rhombohedral CSi9 (space group R3m, rhombohedral) was studied in GGA-PBEsol, where its E_form equals 0.19 eV per atom.
Within CHGNet 0.3.0 (machine-learned potential), a 2D slab of niobium disulfide (remark: without LO-TO splitting) is found to have a highest Γ-point phonon frequency of 307 1/cm.
rhombohedral GeBiSbTe4 (space group R-3m, rhombohedral) (at p = 2 GPa) was studied in r2SCANh, where its computed direct band gap equals 0.597 eV. Experiment gives GeBiSbTe4 (trigonal, R-3m) at ambient pressure a band gap of 0.2 eV.
Within GGA-PBE, CrRuAs2 (space group Pmc21) is found to have a magnetic moment per atom of 0.60 μB per atom.
monoclinic NbMoTiVO8 (space group Cm, monoclinic) was studied in LDA, where its density equals 4.853 g/cm³, its mean nearest-neighbour distance equals 1.867 Å, its unit-cell parameter a equals 12.24 Å, its cell length b equals 3.850 Å, its unit cell dimension c equals 6.388 Å and its β (conventional cell) equals 109.2 degrees.
Within LDA, rhombohedral ordered CsCdBr1.5Cl1.5 (space group R-3m, rhombohedral) is found to have a computed bandgap energy of 0.90 eV.
Within GFN1-xTB (tight binding), tetragonal ordered InP0.5As0.5 (space group P-4m2, tetragonal) ((001) in-plane biaxial strain of +2.4%, no out-of-plane cell relaxation) is found to have an elastic strain energy of 11.86 meV/atom and a mean in-plane stress σ_∥ (positive = tensile) of 2.749 GPa.
monoclinic RbMnPBr (space group Cc, monoclinic) was studied in GGA-PBEsol (remark: not the ground state), where its density equals 3.761 g/cm³, its mean nearest-neighbour distance equals 2.536 Å, its unit-cell parameter a equals 7.404 Å, its cell length b equals 11.98 Å, its unit cell dimension c equals 5.352 Å and its β (conventional cell) equals 110.9 degrees.
rhombohedral magnesium germanium nitride (space group R3m, rhombohedral) (biaxial ε_∥ = -0.75%, (0001) plane) was studied in GGA-PBEsol, where its elastic strain energy equals 1.433 meV/atom and its mean in-plane stress σ_∥ (positive = tensile) equals -2.492 GPa.
GeSb2Se2Te2 (space group I-4m2) was studied in GGA-PBEsol, where its volume per atom equals 28.4 Å³ per atom.
Within GGA-PBEsol, Heusler Cu2CoSn is found to have a magnetic moment per atom of 0.20 μB per atom.
CsCl-type TiFe was studied in LDA (remark: without LO-TO splitting), where its highest Γ-point phonon frequency equals 250 1/cm.
Within HSEsol, C (space group Fd-3m) is found to have a computed bandgap energy of 5.23 eV. Measurements on it find a band gap of 5.4 eV (diamond, 300 K).
rhombohedral CoAg (space group R-3m, rhombohedral) (under uniaxial strain of +2.25% in the [0001] direction) was studied in GGA-PBEsol, where its unit-cell parameter a equals 2.658 Å, its unit cell dimension c equals 13.62 Å, its density equals 9.972 g/cm³, its mean nearest-neighbour distance equals 2.658 Å, its minimum distance from Ag to its nearest neighbors equals 2.658 Å and its first-shell Ag bond distance (max.) equals 2.740 Å.
Within GGA-PBEsol, anatase titanium dioxide (shear strain of +1.5% between the [100] and [001] directions) (remark: without LO-TO splitting) is found to have a highest Γ-point phonon frequency of 622 1/cm. Experiment gives unstrained TiO2 (anatase, I41/amd) a highest zone-centre phonon of 639 cm⁻¹ (powder, Raman).
Within GGA-PBEsol, tetragonal Cr5PtNi4 (space group P4/mmm, tetragonal) is found to have a volume per atom of 11.3 Å³ per atom.
Within GGA-PBEsol, Pd3Ni5 (space group Pm) is found to have a magnetic moment per atom of 0.54 μB per atom.
chalcopyrite BeSiN2 (space group I-42d) (+1.2% uniaxial strain along [001]) was studied in GGA-PBE (remark: without LO-TO splitting), where its highest Γ-point phonon frequency equals 865 1/cm.
Within PBE+U, orthorhombic Mg2CoO3 (space group Immm, orthorhombic) is found to have a magnetic moment per atom of 0.00 μB per atom.
tetragonal PtCu2O4 (space group I41/a, tetragonal) was studied in GGA-PBEsol, where its E_form equals -0.48 eV per atom.
Within vdW-DF, layered Li2MnO3 (biaxial ε_∥ = -3%, (001) plane) (remark: doubtful) is found to have a hole effective mass m_h* harmonically averaged over directions of 3.436 mₑ.
Within MACE-MPA-0 (machine-learned potential), a 2D slab of magnesium oxide is found to have an E_form of -2.38 eV per atom.
Within GGA-PBEsol, rhombohedral CuAlCr2S6 (space group R3, rhombohedral) is found to have a density of 3.898 g/cm³, a mean nearest-neighbour distance of 2.319 Å, a unit-cell parameter a of 5.847 Å, a unit cell dimension c of 16.70 Å and an average S-site bond length (3 nearest neighbors) of 2.356 Å.
monoclinic ordered CuIn0.75Al0.25O2 (space group P2/m, monoclinic) (under uniaxial strain of +1% in the [001] direction) was studied in GGA-PBEsol, where its computed bandgap energy equals 0.50 eV.